Calculated properties

We ran HSE06 on Be substituting for Si in Bi4Si3O12 (I-43d) (1 in 6) and found that its theoretical largest spacing between adjacent energy levels near the Fermi level is 4.579 eV, its theoretical HOMO-LUMO gap is 0.092 eV, its net μ_spin per cell is 2 μ_B and its largest atomic spin magnetic moment is 0.153 μ_B. Measurements on undoped Bi4Si3O12 (I-43d) find an optical gap of 4.35 eV (single crystal, transmission cut-off wavelength).
When the Sr_Mg defect in huanzalaite (magnesium wolframate) (Sr doping level: 25%) is calculated with HSE06, the theoretical largest spacing between adjacent energy levels near the Fermi level is 4.971 eV and the theoretical HOMO-LUMO gap is 4.971 eV. As measured, undoped MgWO4 (P2/c) has a band gap of 4.95 eV (77 K, excitation threshold of thermally stimulated luminescence).
We ran PBEsol on the Ba_Sr defect in cubic perovskite cesium strontium trifluoride (1 out of 8) and found that its substitutional energy is 0.64 eV.
We ran PBEsol on the (101) surface plane of RbCaF3 (rubidium calcium trifluoride) (#127) (14.5 Å thick film) and found that its surface energy per unit area is 0.63 J/m^2.
When the neutral S_Pb defect (next to 6 Se) in Pb6SSe4Te (#1) (supercell size: 36 atoms) is calculated with HSE06, the theoretical largest spacing between adjacent energy levels near the Fermi level is 0.352 eV, the theoretical HOMO-LUMO gap is 0.223 eV, the net μ_spin per cell is 2 μ_B and the largest atomic spin magnetic moment is 0.629 μ_B.
We ran HSE06 on the SrAuSbSe3 (010) surface (#11) (8.0 Å thick film) and found that its theoretical band gap is 1.46 eV.
We ran PBEsol on Ni substituting for C (2-fold site) in Mg2C3 (Pnnm) (1 in 24) and found that its theoretical largest spacing between adjacent energy levels near the Fermi level is 0.982 eV and its theoretical HOMO-LUMO gap is 0.249 eV.
We ran r2SCAN on YSc2Al (P4/mmm) and found that its density of states N(E) averaged over approximately EF ± 0.4 eV is 1.191 states/eV per atom.